Simulation summary

When tetragonal RuBaP in P4/nmm, #129 is calculated with r²SCAN, the D(E) averaged from about 0.4 eV below to about 0.4 eV above EF is 0.560 states/eV per atom, the G_Hill is 20.17 GPa, the VRH-averaged elastic modulus E is 51.59 GPa, the elastic stiffness coefficient c11 is 129.8 GPa, the elastic stiffness coefficient c12 is 34.81 GPa and the elastic stiffness coefficient c13 is 12.38 GPa.

We ran GGA-PBEsol on the (010) surface of monoclinic Al4Ni2NbTa in Cm, #8 (d_slab = 5.6 Å) and found that its WF is 4.37 eV.

When a neutral Te vacancy (V_Te) (next to 2 Nb and 1 Re) in orthorhombic ReNbS2Te2 in Imm2, #44 (cell size N_atoms = 36) is calculated with r2SCAN+SOC, the D(E) averaged from about 0.4 eV below to about 0.4 eV above EF is 0.478 states/eV per atom.

We ran GGA-PBEsol on TaVCo10Cu4 in Cmmm (remark: doubtful) and found that its D(E) averaged from about 0.4 eV below to about 0.4 eV above EF is 1.263 states/eV per atom, its degree of spin polarisation around EF is -44.35 %, its largest single-site spin moment (m_max) is 1.120 μ_B and its ΔH_mix relative to VCo5Cu2 (I4/mmm) and TaCo5Cu2 (I4/mmm) is 6.206 meV atom⁻¹.

When a neutral C vacancy (V_C) in hexagonal Al2C in P63/mmc, #194 (cell size N_atoms = 54) is calculated with HISS, the D(E) averaged from about 0.4 eV below to about 0.4 eV above EF is 0.139 states/eV per atom.

We ran GGA-PBEsol on the (001) surface of orthorhombic ZrCuNaTe3 in Pnma, #62 (d_slab = 5.4 Å) and found that its E_vac − E_VBM is 4.39 eV.

When Ba2SO in Pnnm is calculated with HSE, the ΔH_mix relative to BaO (P63/mmc) and BaS (P63/mmc) is 105.8 meV atom⁻¹.

We ran PET-OMat-S (machine-learned potential) on ferberite (FeWO4) in P2/c and found that its mean atomic volume is 11.8 Å³ per atom. In the lab, FeWO4 (P2/c) shows a volume of 11.25 Å³/atom (diffraction).

When Zr-site Sc (Sc_Zr) in tetragonal AgZr2S4 in I41/amd, #141 (sublattice concentration 1/8) is calculated with HSE, the energy of substitution is -1.11 eV.

When Ga4P2SbAs in Pm is calculated with MACE-MPA-0 (machine-learned potential), the G_Hill is 36.32 GPa, the VRH-averaged elastic modulus E is 92.54 GPa, the ω_max(Γ) of the simulation cell is 344.1 cm-1, the ΔH_mix relative to Ga2PSb (Pmc21) and Ga2PAs (Pmc21) is 15.29 meV atom⁻¹, the Hill-averaged Poisson ratio is 0.274 and the Vickers hardness (empirical model) is 5.484 GPa.

We ran r2SCAN+SOC on the (11-20) surface of trigonal Zn4Au3Rh2 in P-3m1, #164 (d_slab = 8.6 Å) and found that its WF is 4.79 eV.

We ran r²SCAN on Cu2SiTe3 in Cm and found that its lattice parameter a is 7.265 Å, its unit-cell parameter b is 12.50 Å and its unit-cell edge length c is 4.231 Å.

We ran r2SCAN+rVV10 on Ge-site Si (Si_Ge) (site 2 of 2) in rhombohedral Sn2Ge4Te7 in R-3m, #166 (sublattice concentration 1/16) and found that its energy of substitution is 0.49 eV.

We ran GGA-PBEsol on the (101) surface of tetragonal Zn4PtY5 in P4/mmm, #123 (d_slab = 13.8 Å) and found that its surface energy γ is 1.39 J/m^2.

When the (001) surface of orthorhombic ZnLa2Ca in Immm, #71 (d_slab = 12.3 Å) is calculated with N12, the D(E) averaged from about 0.2 eV below to about 0.2 eV above EF is 1.874 states/eV per atom.

We ran r²SCAN on the (110) surface of tetragonal ordered Mg0.5Zn0.5La in P4/mmm, #123 (d_slab = 10.7 Å) and found that its WF is 2.85 eV.

When monoclinic RbKCs2Te4Se2 in Cm, #8 is calculated with LDA (remark: doubtful: it includes the strain energy of another functional's geometry), the formation energy is -0.74 eV per atom.

We ran r²SCAN on Pt-site Ta (Ta_Pt) in cubic platinum dinitride in Pa-3, #205 (sublattice concentration 1/8) and found that its total spin magnetic moment of the cell is 0.994 μ_B and its largest single-site spin moment (m_max) is 0.581 μ_B.

We ran LDA on LiScPdSn in F-43m (remark: doubtful) and found that its conduction-band effective mass is 1.11 m_0.

We ran r²SCAN on Cu-site Re (Re_Cu) in L21 AlCu2Ti (sublattice concentration 1/16) and found that its energy of substitution is 0.03 eV.

We ran WC on Pt2CuAl in P4/mmm and found that its D(E) averaged from about 0.4 eV below to about 0.4 eV above EF is 0.209 states/eV per atom.

We ran HSE on Cu2GeS3 in Imm2 and found that its D(E) averaged from about 0.4 eV below to about 0.4 eV above EF is 0.012 states/eV per atom.

We ran HSE06+D3 on a sheet of tetragonal BiSrSe2F in P4/nmm, #129 (1L) and found that its E_vac − E_VBM is 5.42 eV.

When Ga-site Si (Si_Ga) (site 1 of 2) in monoclinic AlGaInP3 in Pm, #6 (sublattice concentration 1/4) is calculated with PET-OMat-S (machine-learned potential), the energy of substitution is 1.00 eV.

When the (11-20) surface of trigonal Ni2LaBaAs2 in P-3m1, #164 (d_slab = 6.2 Å) is calculated with r²SCAN, the surface energy γ is 1.10 J/m^2.

When a (110) film of MnTlCs2Cl6 (ca. 8 Å thick, in the ordered crystal's own setting, outermost Cl sites occupied by I) is calculated with GGA-PBEsol, the calculated band gap Eg is 0.00 eV.

We ran HISS on the (110) surface of Pd2GeSi in P4mm (9.6 Å film) and found that its D(E) averaged from about 0.2 eV below to about 0.2 eV above EF is 0.172 states/eV per atom.

When monoclinic Pd4PtRh in C2/m, #12 is calculated with PBEsol+DMFT, the largest paramagnetic-state d-shell local moment at long times is 0.480 μ_B, the largest instantaneous d-shell magnetic moment is 1.335 μ_B and the mass enhancement factor is 1.270.

When low-temperature orthorhombic sodium cyanide in Pmmn, #59 is calculated with HSE, the formation energy is -0.21 eV per atom. As measured, NaCN (Fm-3m) has a formation enthalpy of -87 kJ/mol, or -0.301 eV/atom (298 K).

When a sheet of monoclinic ordered GaTe0.5Se0.5 in C2/m, #12 (1L) is calculated with PBEsol+D3(BJ), the E_vac − E_VBM is 5.27 eV.

We ran HSE06+D3(BJ) on rhombohedral GaSF in R3m, #160 and found that its calculated band gap Eg is 4.61 eV.

We ran GGA-PBEsol on P-site F (F_P) (5-fold site) in orthorhombic molybdenum diphosphide in Cmc21, #36 (sublattice concentration 1/24) and found that its D(E) averaged from about 0.4 eV below to about 0.4 eV above EF is 0.314 states/eV per atom.